| Formula | Space group | Case | Functional | Remark | Highest phonon wavenumber at q = 0 (without LO–TO splitting) [cm-1] | experimental value |
|---|---|---|---|---|---|---|
| Cs2AgIrCl6 | Fm-3m, no. 225 | - | DFT-PBEsol | without LO-TO splitting | 326 | - |
| RhSn2 | Fm-3m | - | DFT-PBEsol | without LO-TO splitting | 163 | - |
| KGeO6I | P312, no. 149 | ε_[1-100] = +1.2%, uniaxial | r2SCAN+D3(BJ) | without LO-TO splitting | 721 | - |
| ordered Ta0.5Nb2.5Fe | I4/mmm, no. 139 | - | DFT-PBEsol | without LO-TO splitting | 244 | - |
| Y2Ir2Cu | Immm, no. 71 | ε_[010] = -3%, uniaxial | MACE-MPA-0 (machine-learned potential) | without LO-TO splitting | 195 | - |
| ZrNi2P2 | P-3m1 | - | DFT-PBEsol | without LO-TO splitting | 384 | - |
| delta-Al3Ni2 | - | +0.75% [0001]/[11-20] shear strain | DFT-HSE06 | without LO-TO splitting | 377 | - |
| Nb2W3 | R-3m, no. 166 | - | DFT-r2SCAN | without LO-TO splitting | 259 | - |
| rock-salt InN | Fm-3m | - | SevenNet-l3i5 (machine-learned potential) | without LO-TO splitting | 263 | InN (F-43m): highest zone-centre phonon = 457 cm⁻¹ (film, Raman scattering) |
| MgBeZn2Se4 | P3m1, no. 156 | - | SevenNet-0 (machine-learned potential) | without LO-TO splitting | 490 | - |
| In2GaAl3P6 | C222 | - | PET-MAD-S 1.6 (machine-learned potential) | without LO-TO splitting | 427 | - |
| Mg4ZnCdAs4 | Cm | - | DFT-PBEsol | without LO-TO splitting | 279 | - |